DFT results

Nb(0 0 1) surface [Im3̄m], 14.7 Å film / MS2 / density of states within about 0.2 eV of the Fermi level 1.110 states/eV per atom
ZrWGa₆ [C2/m], substitutional Ge impurity at the Ga site (next to 8 Ga, 3 W and 1 Zr), 16.7% Ge / DFT (PBE) / lattice constant a 9.518 Å / lattice constant b 4.046 Å / lattice constant c 7.545 Å / mean distance from the doped site to its 12 nearest neighbours 2.865 Å / change in volume per atom 1.466 %
Na₂PdC₂ [P3̄m1], substitutional B impurity at the C site, 1 in 12 / PBE0 (remark: doubtful) / calculated widest gap near the Fermi level 0.832 eV / net spin moment of the cell 1 μB / largest spin moment on one atom 0.267 μB; vs measured: undoped Na2PdC2 (P-3m1): smallest direct gap = 2.09 eV (powder, diffuse reflectance)
GaAl2 [Immm], (001) surface, 17.4 Å film / rev-vdW-DF2 (remark: doubtful: it includes the strain energy of another functional's geometry) / surface energy 1.05 J/m²
Hf₂TiC₃ [P3̄m1], neutral vacancy on the Hf sublattice, 24-atom cell / DFT (PBE) / density of states within about 0.4 eV of the Fermi level 0.299 states/eV per atom
IrCuAl₄(1 0 0) surface [I422], 6.0 Å film / DFT (PBE) (remark: doubtful) / density of states within about 0.2 eV of the Fermi level 0.348 states/eV per atom
IrNiSi2 [Pmm2], neutral Ni-on-Si antisite (next to 2 Ir, 4 Ni and 6 Si), 32-atom cell / DFT (PBEsol) / mean outward shift of the defect site's first shell of neighbours -0.016 Å / largest shift of a host atom 0.151 Å
1T-CoTe₂, sheet, 2 layers / DFT (PBE) / work function 4.75 eV
MgZn₅O₆ [R3], neutral vacancy on the Zn sublattice (site 1 of 3), 24-atom cell / DFT (PBE) / mean outward shift of the defect site's first shell of neighbours 0.267 Å / largest shift of a host atom 0.279 Å
InAl3PAs3 [Pm] / PBE+D3(BJ) / calculated band gap 1.25 eV
Sc₂F₃Br₃, substitutional Te impurity at the Br site in a sheet, 1 in 12 / HSE03 (remark: doubtful) / electron affinity 4.32 eV
GaAl₂Sb₃(0 1 0) surface [Imm2], 13.0 Å film / DFT-LDA (remark: doubtful: it includes the strain energy of another functional's geometry) / surface energy 0.76 J/m²
LiInTe₂(112̄0) surface [P3m1], 6.8 Å film / HSE06+D3(BJ) / ionization energy 5.97 eV
rutile MnF2 [P42/mnm], neutral Mn vacancy, 24-atom cell, Mn-rich / revPBE (remark: doubtful: it includes the strain energy of another functional's geometry) / formation energy 2.09 eV
Sn₄S₃Se₅ [P1], substitutional In impurity at the Sn site (site 3 of 4), 1 in 8 / r2SCAN+D3(BJ) / lattice constant a 3.744 Å / lattice constant b 6.508 Å / lattice constant c 12.87 Å / mean distance from the doped site to its 6 nearest neighbours 2.690 Å / change in volume per atom -0.247 %
TaRe [Cmmm], Mo substituting for Re, 1 in 16 / DFT (PBE) / density of states within about 0.4 eV of the Fermi level 0.547 states/eV per atom